formula & symmetry & system & method & remark & result & experiment \\
\hline
EuTe & Fm-3m & - & DFT-PBEsol & - & highest spin magnetic moment among all atomic sites 6.598 μB; Hill-averaged Poisson ratio 0.227; isotropic aggregate VP 3.248 km/s; shear sound speed (polycrystalline) 1.930 km/s; elastic-constant Debye temperature TD 199.7 K & ordered moment 6.94 μB (NaCl type, for Eu, extrapolated to 0 K), Debye temperature 189 K (single crystal, from elastic constants, from ultrasonic elastic constants at 77.6 K) \\
Na7Ni5AgO10 & Cm & - & PBE+U & - & highest spin magnetic moment among all atomic sites 1.730 μB & - \\
Sc2MnGeTe5 & P3m1 & - & LDA (VWN) & - & highest spin magnetic moment among all atomic sites 4.224 μB & - \\
Li2MnSnO4 & Imma & - & PBE+U & - & highest spin magnetic moment among all atomic sites 4.590 μB & - \\
FePO3 & R3m & - & AM05 & - & highest spin magnetic moment among all atomic sites 3.693 μB & - \\
FeSbO4 & F222 & +2.4% biaxial strain in the (100) plane, other dimensions held & LDA+U & - & highest spin magnetic moment among all atomic sites 4.033 μB & - \\
Ag2NiSe2O6 & R-3m & - & PBE+U & - & highest spin magnetic moment among all atomic sites 1.790 μB & - \\
Pr2O3 & P-3m1 & - & DFT-r2SCAN & - & highest spin magnetic moment among all atomic sites 1.842 μB & - \\
WCrN2 & P3m1 & - & DFT-PBEsol & doubtful & highest spin magnetic moment among all atomic sites 1.331 μB & - \\
LiFeHf2O6 & Pmm2 & external pressure of 8 GPa & DFT-HSE06 & - & highest spin magnetic moment among all atomic sites 4.183 μB & - \\
RbCoMnF6 & C2/m & - & PBE+U & - & highest spin magnetic moment among all atomic sites 3.870 μB & - \\
Cr3Pd5Cu4 & Pmmn & - & DFT-PBE & - & highest spin magnetic moment among all atomic sites 3.270 μB & - \\
LiMnAsO5 & P-1 & - & DFT-r2SCAN & - & highest spin magnetic moment among all atomic sites 2.880 μB & - \\
MgTiNi & P6222 & - & DFT-PBE & - & highest spin magnetic moment among all atomic sites 0.740 μB & - \\
CdNiO2 & R-3m & +2.4% biaxial strain parallel to (0001) & PBE+U & - & highest spin magnetic moment among all atomic sites 1.732 μB; E(ε) − E(0) 10.16 meV atom⁻¹; average in-plane stress (tensile positive) 5.633 GPa & - \\
Fe3AsO7 & R3m & spins ferromagnetic & rSCAN & - & highest spin magnetic moment among all atomic sites 4.093 μB & - \\
CdMnS2 & Cm & - & DFT-PBE & - & highest spin magnetic moment among all atomic sites 4.185 μB & - \\
Fe2Co4CdSi & R-3m & - & DFT-PBEsol & - & highest spin magnetic moment among all atomic sites 2.734 μB & - \\
Fe2Co4InSi & R-3m & - & DFT-PBE & - & highest spin magnetic moment among all atomic sites 2.838 μB & - \\
Cd3CoC4O12 & R-3 & - & PBE+U & - & highest spin magnetic moment among all atomic sites 2.760 μB & - \\
Cs2Ni3MnF12 & R-3m & - & PBE+U & - & highest spin magnetic moment among all atomic sites 3.080 μB & - \\
Cu2MnSnS4 & Fmm2 & - & WC & - & highest spin magnetic moment among all atomic sites 4.315 μB & Cu2MnSnS4 (I-42m): ordered moment 4.28 μB (for Mn, at 2 K, by neutron diffraction, on a single crystal) \\
NaMnIrO4 & P4322 & - & DFT-r2SCAN & - & highest spin magnetic moment among all atomic sites 4.200 μB & - \\
NiPSe3 & R-3 & - & DFT-HSE06 & not the ground state & highest spin magnetic moment among all atomic sites 1.395 μB & - \\